monoclinic titanium tantalum vanadium silicide TiTaVSi₆ (P2) was studied in PET-MAD-S 1.6 (machine-learned potential), where its incompressibility equals 158 GPa.
trigonal indium gallium nitride InGa₃N₄ (P3m1) was studied in DFT (PBEsol), where its incompressibility equals 170 GPa.
rhombohedral As2 In8 P5 Sb1 (R3m) was studied in PET-OMat-S (machine-learned potential), where its incompressibility equals 51 GPa.
monoclinic As2 In3 Sb1 (P2/m) was studied in PET-MAD-S 1.6 (machine-learned potential), where its incompressibility equals 59 GPa.
Within SevenNet-l3i5 (machine-learned potential), HfGeO4 (I41md) is found to have an incompressibility of 199 GPa. When HfGeO4 (I41/a) is measured, the bulk modulus is 242 GPa (high-pressure angle-dispersive powder X-ray diffraction).
Within GFN1-xTB (tight binding), monoclinic B4 Ga1 P5 (Cm) is found to have an incompressibility of 130 GPa.
Within SevenNet-l3i5 (machine-learned potential), monoclinic N2 O1 Si1 Ti1 (Cc) is found to have an incompressibility of 116 GPa.
orthorhombic Co1 Ge1 Ru1 Si1 (Pmn2₁) was studied in SevenNet-0 (machine-learned potential), where its incompressibility equals 154 GPa.
Ti2PtNiSi4 (Pm) was studied in PET-OMat-S (machine-learned potential), where its incompressibility equals 135 GPa.
orthorhombic Eu1 Se4 Si1 Zn1 (Ama2) was studied in PET-OMat-S (machine-learned potential), where its incompressibility equals 31 GPa.
Within SevenNet-0 (machine-learned potential), cubic Mo (molybdenum) (Im3̄m) is found to have an incompressibility of 252 GPa. Measurements on it find a bulk modulus of 273 GPa (bcc, 298 K).
β-germanium(IV) nitride was studied in DFT (PBE), where its incompressibility equals 174 GPa. In the lab, it shows a bulk modulus of 218 GPa (β).
Within PET-MAD-S 1.6 (machine-learned potential), trigonal scandium aluminum nitride Sc₅Al₃N₈ (P3m1) is found to have an incompressibility of 167 GPa.
Within MACE-MPA-0 (machine-learned potential), orthorhombic O2 S2 Sn1 Ti1 (Cmmm) is found to have an incompressibility of 84 GPa.
B1 scandium mononitride was studied in DFT (PBE), where its incompressibility equals 202 GPa. When ScN (Fm-3m) is measured, the bulk modulus is 221 GPa (powder, synchrotron XRD in a diamond anvil cell to 53.9 GPa).
Within PET-OMat-S (machine-learned potential), Pb3SnC2 (P-3m1) (remark: doubtful: it relaxed to a cell whose proportions differ from the given one's by over 8%) is found to have an incompressibility of 35 GPa.
Within MACE-MPA-0 (machine-learned potential), monoclinic Co₂PdFe intermetallic (P2₁/m) is found to have an incompressibility of 160 GPa.
Fe3O4 (F-43m) was studied in DFT (PBEsol), where its incompressibility equals 145 GPa. When Fe3O4 (magnetite (spinel), Fd-3m) is measured, the bulk modulus is 183 GPa (298 K, isothermal, K' fixed at 4.0, X-ray diffraction).
tetragonal manganese iridium platinum nitride Mn₆IrPtN₂ (P4/mmm) was studied in PET-OMat-S (machine-learned potential), where its incompressibility equals 90 GPa.
monoclinic Ge3 Ni2 Pt2 Si1 (Pm) was studied in PET-OMat-S (machine-learned potential), where its incompressibility equals 141 GPa.
Within MACE-MPA-0 (machine-learned potential), tetragonal Ag2 K1 P1 S4 (I4̄2m) is found to have an incompressibility of 33 GPa.
Rb2KCrF6 (Fm-3m) was studied in DFT (PBE), where its incompressibility equals 36 GPa.
Within r2SCAN meta-GGA, tetragonal NbCo₂Al intermetallic (P4/mmm) is found to have an incompressibility of 189 GPa.
cubic perovskite SnHfO₃ was studied in MACE-MPA-0 (machine-learned potential), where its incompressibility equals 165 GPa.